DFT results

DFT-PBEsol run on Hg6S2Te3Se (No. 1) finished: formation energy = -0.16 eV/atom
PBEsol+DMFT run on Sc4TiVPt6 (C2/m) finished: largest lasting moment of a d shell in the paramagnet = 2.951 μB, largest instantaneous moment of a d shell = 3.208 μB
vdW-DF-cx run on MgTaRh2 (No. 139) finished: theoretical band gap = 0.00 eV
TPSS run on TaCu2 (I4/mmm) finished: density of states within about 0.2 eV of the Fermi level = 0.802 states/eV per atom, mean Fermi velocity = 5.345 10⁵ m/s
DFT (r2SCAN) run on Y3LuZr2P6 (Amm2) finished: density = 5.364 g/cm³, mean distance to the nearest neighbour = 2.708 Å, lattice constant a = 5.513 Å, lattice constant b = 5.514 Å, lattice constant c = 16.50 Å, mean distance from Y to its 6 nearest neighbours = 2.771 Å
DFT (r2SCAN) run on ZrGe (No. 63), +1.5% biaxial strain in the (001) plane finished: theoretical band gap = 0.00 eV [experiment: unstrained ZrGe (Pnma): band gap = 0 eV (metallic, no gap)]
GW (G0W0 from PBE) run on MgTe (P-3m1) finished: theoretical smallest direct gap = 3.161 eV [experiment: MgTe (zincblende, F-43m): band gap = 3.4 eV (direct, low temperature)]
SevenNet-l3i5 (machine-learned potential) run on La2Y2Ge2O (No. 139) finished: elastic constant C44 = 18.03 GPa, Poisson's ratio (Hill average) = 0.355, longitudinal speed of sound in a polycrystal = 4.497 km/s, transverse speed of sound in a polycrystal = 2.130 km/s, elastic Debye temperature = 245.7 K
hybrid DFT (HSE06) run on Hf3N4 (No. 62) finished: theoretical smallest direct gap = 1.949 eV [experiment: Hf3N4 (I-43d): band gap = 2.05 eV (soft X-ray absorption and emission spectroscopy)]
PBEsol+SOC run on Sm2ZnAl (No. 123) finished: density of states within about 0.2 eV of the Fermi level = 4.133 states/eV per atom, largest spin moment on one atom = 5.441 μB, largest orbital moment on one atom, in size = 1.667 μB
DD-RSH-CAM run on 2H-YCuO2 (No. 194), -0.8% uniaxial strain along [0001] finished: theoretical band gap = 4.96 eV [experiment: unstrained YCuO2 (phase not stated): optical gap = 3.5 eV]
OFR2 run on CaPdCu4 (No. 216) finished: density of states within about 0.2 eV of the Fermi level = 0.261 states/eV per atom
WC run on MgYAl4 (Immm) finished: density of states within about 0.2 eV of the Fermi level = 0.365 states/eV per atom
DFT-PBEsol run on LaCaSi4 (No. 119) finished: resistivity at 300 K = 31.0 μΩ cm
SevenNet-0 (machine-learned potential) run on Zr2TiC (P-6m2) finished: bulk modulus = 100 GPa
LDA (VWN) run on TaF4 (No. 139) finished: density of states within about 0.2 eV of the Fermi level = 0.572 states/eV per atom
SevenNet-l3i5 (machine-learned potential) run on rock-salt ScSe, +1.5% biaxial strain in the (110) plane (remark: without LO-TO splitting) finished: highest zone-center phonon = 232 cm-1
PET-OMat-S+D3(BJ) (machine-learned potential) run on HfVI6 (P-31m) (remark: not the ground state) finished: shear modulus (Hill average) = 7.81 GPa, Young's modulus (Hill average) = 19.33 GPa, elastic constant C11 = 27.44 GPa, elastic constant C12 = 2.53 GPa, elastic constant C13 = 2.03 GPa, elastic constant C33 = 45.04 GPa
MACE-MPA-0 (machine-learned potential) run on MgPdCuGe (No. 216) (remark: without LO-TO splitting) finished: highest zone-center phonon = 243 cm-1
DFT-PBEsol run on In2Al2P3Bi (No. 38) (remark: without LO-TO splitting) finished: highest zone-center phonon = 413 cm-1
PET-OMat-S (machine-learned potential) run on Hf3ZrTi2N6 (No. 123) finished: elastic constant C44 = 110.5 GPa, Poisson's ratio (Hill average) = 0.267, longitudinal speed of sound in a polycrystal = 6.632 km/s, transverse speed of sound in a polycrystal = 3.739 km/s, elastic Debye temperature = 554.0 K
DFT-PBEsol run on HfZr2TiO8 (No. 6), +1% biaxial strain in the (001) plane finished: theoretical band gap = 3.35 eV
r²SCAN+SOC run on Ta2Nb2Pt (No. 8) finished: theoretical band gap = 0.00 eV
DFT (LDA) run on KO8 (No. 107) finished: density of states within about 0.2 eV of the Fermi level = 0.324 states/eV per atom
hybrid DFT (HSE06) run on Na2AgAsS4 (No. 82) (remark: doubtful) finished: electron effective mass = 0.88 m_e
DD-RSH-CAM run on KGaGeS4 (I-4), on the lattice of KGaSnS4 finished: theoretical smallest direct gap = 4.629 eV
DFT-PBEsol run on Mg5Cu (P-62m) finished: resistivity times mean free path, ρλ (along c) = 11.62 10⁻¹⁶ Ω m²
PBEsol+U run on Gd4O4SeS (C2/m) finished: largest spin moment on one atom = 6.852 μB
PET-OMAD-S (machine-learned potential) run on Nb5WSn2 (P-4m2) (remark: without LO-TO splitting) finished: highest zone-center phonon = 229 cm-1
vdW-DF2 run on Mg3Hg2ZnSe6 (No. 156) finished: volume = 29.4 Å³/atom
DFT (r2SCAN) run on YZr2 (No. 166) finished: density = 5.725 g/cm³, mean distance to the nearest neighbour = 3.194 Å, lattice constant a = 3.358 Å, lattice constant c = 24.18 Å, mean distance from the Zr site to its 12 nearest neighbours = 3.311 Å
PET-OMAD-S (machine-learned potential) run on SrAuZnGa2 (No. 119) finished: elastic constant C44 = 29.84 GPa, Poisson's ratio (Hill average) = 0.307, longitudinal speed of sound in a polycrystal = 3.569 km/s, transverse speed of sound in a polycrystal = 1.884 km/s, elastic Debye temperature = 229.8 K